Q: What does PBE give for monoclinic Ti₃Pd₄NiSi₈ [Pm, #6] (-1.5% axial strain along [100] at fixed cross-section)?
A: The ⟨dNN⟩ is 2.421 Å, the minimum first-shell distance around Si is 2.331 Å and the distance from silicon to the furthest atom in its first coordination sphere is 2.996 Å.

Q: What does PBE+D3 give for chalcopyrite AgGaS2 [I-42d] (started as Cc)?
A: The relative energy E_rel (reference: I4̄2d structure) is 0.000 meV atom⁻¹.

Task: estimate the EAM (force field) result for orthorhombic TiTaAl₆ [Cmmm, #65] ((010) in-plane biaxial strain of +3%) (remark: doubtful: it relaxed to a cell whose proportions differ from the given one's by over 8%).
Answer: strain energy per atom 5.687 meV atom⁻¹ and average in-plane normal stress (+ tensile, − compressive) 1.630 GPa

Task: estimate the PBE result for Pd2Co3 [R-3m].
Answer: density 10.03 g/cm³, ⟨dNN⟩ 2.558 Å, unit-cell edge length a 2.652 Å, c 31.78 Å and average Co-site bond length (12 nearest neighbors) 2.618 Å

Q: What does TPSS give for tetragonal HfZn₃ [I4/mmm, #139]?
A: The calculated band gap is 0.00 eV.

Q: What does rSCAN give for tetragonal HfWO₄ [P4/mmm, #123]?
A: The electronic density of states near the Fermi level (within about 0.2 eV) is 0.630 states/eV per atom.

Q: What does PBE+U give for triclinic Na₄CrFe₃O₈ [P1̄, #2]?
A: The enthalpy of formation is -1.93 eV atom⁻¹.

Q: What does PET-OMat-S (machine-learned potential) give for RuFe2Pt [P4/mmm] (-1.6% uniaxial strain along [110])?
A: The strain energy per atom is 2.610 meV atom⁻¹ and the stress along the uniaxial loading direction (positive for tension) is -4.155 GPa.

Q: What does PBE give for rhombohedral FeNiC₂O₆ [R3̄, #148] (remark: not the ground state)?
A: The V/N is 9.6 Å³ per atom.

In the lab, Na2NiO2 (Cmc21) shows a volume of 11.84 Å³/atom (diffraction).
Task: estimate the SevenNet-l3i5 (machine-learned potential) result for Na2NiO2 [P21/m].
Answer: V/N 12.4 Å³ per atom

Q: What does PBE give for YSbTeSe [R3m]?
A: The electronic density of states near the Fermi level (within about 0.2 eV) is 0.459 states/eV per atom and the Fermi velocity averaged over the Fermi surface is 4.037 10⁵ m/s.

Task: estimate the PET-MAD-S 1.6 (machine-learned potential) result for In2PSb [P3m1] (remark: without LO-TO splitting).
Answer: highest Γ-point phonon frequency 293 cm⁻¹